Calculated properties

| formula | space group | system | method | remark | result | experiment |
|---|---|---|---|---|---|---|
| Sc3In3BN7 | R3m | - | HSE06 | doubtful: the step to a band edge, which was taken from another method's bands, may not hold here | computed band gap 1.5 eV | - |
| Cu2Zn4AlSi | P-6m2, #187 | - | LDA | - | density of states within about 0.2 eV of the Fermi level 0.280 states/eV per atom | - |
| xenotime-type lutetium phosphate | - | -3% uniaxial deformation along [001] | sX-LDA | - | computed smallest direct gap 7.941 eV | unstrained LuPO4 (I41/amd): optical gap = 8.6 eV (host exciton creation energy) |
| NiSn2 | Fm-3m, #225 | - | HISS | doubtful | density of states within about 0.4 eV of the Fermi level 0.235 states/eV per atom | - |
| WAl2Cu | P4/mmm, #123 | - | LDA | - | density of states within about 0.2 eV of the Fermi level 0.463 states/eV per atom; mean Fermi velocity 6.109 10⁵ m/s | - |
| FrLuSe2 | R-3m, #166 | +1.6% biaxial strain parallel to (10-10) | PBEsol | - | lowest optical phonon at the zone centre (negative if imaginary) 40.99 cm⁻¹; mean electronic relative permittivity 6.199; long-wavelength refractive index (mean over directions) 2.490 | - |
| KAg2PSe4 | I-42m, #121 | - | r2SCAN+D4 | - | hole mass (harmonic mean over directions) 0.444 m_e | - |
| KLiO | Cmce, #64 | sheared by +2.25% between the [100] and [010] axes | LDA (VWN) | - | computed smallest direct gap 2.531 eV | - |
| Cd2AgZn | P4mm | on the lattice of Au2AgZn | r2SCAN | - | mean distance to the nearest neighbour 2.723 Å; mean distance from the Cd site to its first shell of neighbours 2.945 Å | - |
| AgMgZn4 | P-6, #174 | - | HSE06 | - | volume 16 Å³ per atom | - |
| CdNbIr2 | P4/mmm, #123 | - | HSE06 | - | density of states within about 0.2 eV of the Fermi level 0.468 states/eV per atom; mean Fermi velocity 7.196 10⁵ m/s; shear modulus (Hill average) 71.65 GPa; Young's modulus (Hill average) 190.1 GPa; elastic constant C11 266.6 GPa; elastic constant C12 110.0 GPa | - |
| monoclinic fergusonite lutetium niobate | - | - | vdW-DF2 | doubtful: it includes the strain energy of another functional's geometry | formation energy -3.4 eV per atom | - |
| TiSTe | P-3m1, #164 | -4.5% (0001) biaxial strain, out-of-plane dimension fixed | HSEsol | - | density of states within about 0.2 eV of the Fermi level 0.368 states/eV per atom | - |
| cubic tetranickel nitride | - | -1.6% biaxial strain parallel to (001) | LDA | - | net magnetic moment 0.2 μB per atom | - |
| In4BrCl3 | Cm | - | PBEsol | - | volume 28 Å³ per atom | - |
| RbFeSe2 | I-4m2 | - | PBEsol | not the ground state | density 5.040 g/cm³; mean distance to the nearest neighbour 2.557 Å; lattice constant a 3.923 Å; lattice constant c 12.81 Å; mean distance from the Fe site to its 4 nearest neighbours 2.250 Å | - |
| InGaS2Se | Cmc21 | - | r2SCAN+rVV10 | - | volume 23 Å³ per atom | - |
| Mg4TaNbN6 | C2 | - | r2SCAN+rVV10 | - | computed band gap 1.8 eV | - |
| Nb5W | Cmmm, #65 | - | r2SCAN | - | density of states within about 0.2 eV of the Fermi level 1.213 states/eV per atom | - |
| Al4Se3SH4 | P1, #1 | - | r2SCAN+D3(BJ) | doubtful | hole mass (harmonic mean over directions) 2.519 m_e | - |
| AgMg2GaTe4 | I-42m, #121 | - | PET-OMat-S (machine-learned potential) | without LO-TO splitting | highest zone-center phonon frequency 250 cm⁻¹ | - |
| KNa2SbS2Se2 | Fmm2 | - | PBEsol | - | mean electronic relative permittivity 5.062; long-wavelength refractive index (mean over directions) 2.250 | - |
| HfN (hafnium nitride) | P63/mmc, #194 | - | PBEsol | - | formation energy -1.9 eV per atom | HfN (B1, Fm-3m): formation enthalpy = -88.2 kcal/mol, or -1.91 eV/atom (298 K) |
| MoCu3Zn2 | P4/mmm, #123 | - | PET-OMat-S (machine-learned potential) | - | shear modulus (Hill average) 44.27 GPa; Young's modulus (Hill average) 119.7 GPa; elastic constant C11 207.3 GPa; elastic constant C12 85.12 GPa; elastic constant C13 123.0 GPa; elastic constant C33 145.9 GPa | - |
| Ta2Nb3HfC6 | P3m1 | - | HSEsol | - | computed band gap 0.0 eV | - |
| Y2NiMg | P4/mmm, #123 | - | rMS-RPBEl | doubtful | mean Fermi velocity 3.890 10⁵ m/s | - |
| 1T-platinum disulfide | - | at 6 gigapascals | r2SCAN+D3(BJ) | - | computed band gap 0.0 eV | PtS2 (P-3m1) at ambient pressure: band gap = 0.95 eV (layer-type structure) |
| Ta5Cu | Cmmm, #65 | - | PBEsol+DMFT | - | largest lasting moment of a d shell in the paramagnet 0.004 μB; largest instantaneous moment of a d shell 0.493 μB; mass enhancement of the quasiparticles 1.001 | - |
| BaSr2CaTe4 | P2/m, #10 | - | HSE06 | - | computed smallest direct gap 2.374 eV | - |
| Ba2Sc2AsP | Imma, #74 | - | PBEsol | without LO-TO splitting | highest zone-center phonon frequency 302 cm⁻¹ | - |
| TiAu2 | I4/mmm, #139 | +1.2% biaxial strain parallel to (100) | r2SCAN+D3(BJ) | - | density of states within about 0.2 eV of the Fermi level 0.448 states/eV per atom; mean Fermi velocity 3.438 10⁵ m/s; spin polarisation near the Fermi level 41.89 %; largest spin moment on one atom 0.505 μB | - |
| LuInSe2 | R3m, #160 | - | DSH+SOC | - | computed band gap 1.1 eV | - |